Calculations on WO<sub>3</sub> (tungsten trioxide) (Cmcm) with vdW-DF-cx yield an average volume per atom of 14.1 Å³/atom. Experiment gives WO3 (P21/c) a volume of 13.22 Å³/atom (diffraction).

With PET-OMat-S (machine-learned potential), we obtain for Pd<sub>2</sub>CoSi<sub>6</sub> (P-3m1) an average volume per atom of 15.0 Å³/atom.

Calculations on PtNi3Al4 (P4/mmm) with SevenNet-0 (machine-learned potential) yield an average volume per atom of 12.7 Å³/atom.

Calculations on ordered Ba<sub>3</sub>Si<sub>0.5</sub>Ge<sub>0.5</sub>O<sub>5</sub> (I-42m) (-0.5% biaxial strain in the (110) plane) with rigid-ion Morse (force field) yield an average volume per atom of 17.2 Å³/atom.

With PET-OMat-S (machine-learned potential), we obtain for corundum-type vanadium sesquioxide (+2% uniaxial strain along [1-100]) an average volume per atom of 10.8 Å³/atom. When unstrained V2O3 (R-3c) is measured, the volume is 9.86 Å³/atom (diffraction).

Calculations on HfNb3N4 (Imm2) (+3% biaxial strain in the (100) plane) with DFT (r2SCAN) yield an average volume per atom of 11.3 Å³/atom.

With SevenNet-0 (machine-learned potential), we obtain for Ag<sub>3</sub>BO<sub>3</sub> (silver orthoborate) (R32) an average volume per atom of 14.0 Å³/atom. Experimentally, it has a volume of 13.59 Å³/atom (diffraction).

Calculations on SnSi<sub>2</sub>O<sub>6</sub> (C2) (at 6 GPa) with WC yield an average volume per atom of 11.7 Å³/atom.

Calculations on Co<sub>9</sub>Ta<sub>2</sub>Ti (P4/mmm) (at 7.5 GPa) with DFT (PBEsol) yield an average volume per atom of 11.0 Å³/atom.

Calculations on hexagonal cadmium telluride with DFT (PBEsol) yield an average volume per atom of 34.2 Å³/atom. In the lab, CdTe (F-43m) shows a volume of 34.01 Å³/atom (diffraction).

Calculations on ordered Mg<sub>0.5</sub>Zn<sub>0.5</sub> (P-6m2) (+1.5% biaxial strain in the (0001) plane) with PET-MAD-S 1.6 (machine-learned potential) yield an average volume per atom of 18.4 Å³/atom.

With SevenNet-0 (machine-learned potential), we obtain for Al<sub>5</sub>BN<sub>6</sub> (P3m1) an average volume per atom of 9.9 Å³/atom.

Calculations on LiBS<sub>2</sub> (lithium metathioborate) (P3m1) (+2% uniaxial strain along [0001]) with rev-vdW-DF2 yield an average volume per atom of 15.3 Å³/atom.

Calculations on t-zirconia (+1% uniaxial strain along [110]) with PET-MAD-S 1.6 (machine-learned potential) yield an average volume per atom of 11.4 Å³/atom. In the lab, unstrained ZrO2 (P42/nmc) shows a volume of 11.13 Å³/atom (diffraction).

Calculations on AlB<sub>5</sub>As<sub>6</sub> (P-62m) with PBE+D3(BJ) yield an average volume per atom of 18.7 Å³/atom.

Calculations on Al<sub>3</sub>YO<sub>6</sub> (C2/m) (-1.2% biaxial strain in the (001) plane) with DFT (r2SCAN) yield an average volume per atom of 11.2 Å³/atom.

Calculations on ordered BaZr<sub>0.5</sub>Ti<sub>0.5</sub>O<sub>3</sub> (Fm-3m) (+0.5% uniaxial strain along [110]) with DFT (r2SCAN) yield an average volume per atom of 13.8 Å³/atom.

Calculations on Al<sub>2</sub>B<sub>4</sub>N<sub>5</sub>P (Cm) (-0.8% biaxial strain in the (001) plane) with rev-vdW-DF2 yield an average volume per atom of 11.8 Å³/atom.

With MS2, we obtain for MoW<sub>5</sub>N<sub>6</sub> (P-6m2) an average volume per atom of 10.2 Å³/atom.

With DFT (PBE), we obtain for ordered CsGeBr<sub>1.5</sub>I<sub>1.5</sub> (Pmmm) an average volume per atom of 39.6 Å³/atom.

With MACE-MPA-0 (machine-learned potential), we obtain for tetragonal strontium zirconate an average volume per atom of 14.4 Å³/atom. When SrZrO3 (Pnma) is measured, the volume is 13.79 Å³/atom (diffraction).

With DFT (PBE), we obtain for InAlSb2 (P-4m2) (-1% uniaxial strain along [100]) an average volume per atom of 32.7 Å³/atom.

With DFT (PBE), we obtain for cubic PbZrO3 (Pm-3m) (started as Pm-3m) an average volume per atom of 14.7 Å³/atom. Experimentally, PbZrO3 (Pbam) has a volume of 14.27 Å³/atom (100 K, diffraction).

With PBE+U, we obtain for Ni<sub>2</sub>EuGe<sub>3</sub> (I4/mmm) an average volume per atom of 17.7 Å³/atom.